DFT results

formula  symmetry  system  method  remark  volume [Å³ per atom]  expt.
Co3Cu2Ni2  R3m, rhombohedral  -  PBEsol  -  10.6  -
Cu6Ni  C2/m, monoclinic  +0.75% uniaxial strain along [010]  GFN1-xTB (tight binding)  -  13.7  -
InGa4P2As3  Imm2  -  PBEsol  -  22.7  -
Co4Fe8GaGe3  P-43m, cubic  -  r2SCAN  -  11.6  -
BrGeP  P63mc, hexagonal  -  PBEsol+D3(BJ)  doubtful: it relaxed to a cell whose proportions differ from the given one's by over 8%  21.2  -
D03 Fe3Ge  -  +1% uniaxial strain along [111]  PBEsol  -  11.2  unstrained Fe3Ge (P63/mmc): volume = 12.21 Å³/atom (diffraction)
ordered Sn0.875Si0.125  Cm, monoclinic  -  PBEsol  -  32.5  -
Rb3NbO8  I-42m  -  r2SCAN  -  16.7  -
Cs2InCl5  P4/mmm  -  vdW-DF2  -  37.3  -
C5H10CdN4O4S2  P212121, orthorhombic  at 6 GPa  r²SCAN+D4  -  9.1  -
Cs2IrF6  Fm-3m  +2% biaxial strain in the (111) plane  r2SCAN  -  20.7  unstrained Cs2IrF6 (P-3m1): volume = 18.78 Å³/atom (296 K, diffraction)
Ir7Ni  I4/mmm, tetragonal  -  optB86b-vdW  -  14.0  -
ClGeH3  Cmc21, orthorhombic  +1% biaxial strain in the (001) plane  HSE06+D3  -  17.2  -
Se5Ta2  Pmmn, orthorhombic  -1% biaxial strain in the (001) plane  rVV10  -  32.3  -
NiSbSe4  C2/m  -  rVV10  -  23.3  -
HfTiGe2O8  C2/m  -  PBEsol  -  10.4  -
LuGa2Al2  I4/mmm  -1% biaxial strain in the (001) plane  r2SCAN  -  18.1  -
Na5NpO6  C2/m, monoclinic  -  PBEsol  -  12.9  volume = 13.07 Å³/atom (298 K, diffraction)
N5TiV2Zr2  R3m, rhombohedral  -  PBEsol  -  9.9  -
AlAu  P213, cubic  -  r²SCAN-L  -  16.9  -
C2Cr3Ga  P63/mmc, hexagonal  +1% uniaxial strain along [11-20]  PBEsol  -  10.1  -
CaWSe4  P2/c  -  HSE06  -  25.5  -
AlCo2Zr  Pm-3m, cubic  -  r2SCAN  doubtful  14.0  -
B4In2PSb5  P3m1, trigonal  -  PBEsol  -  21.0  -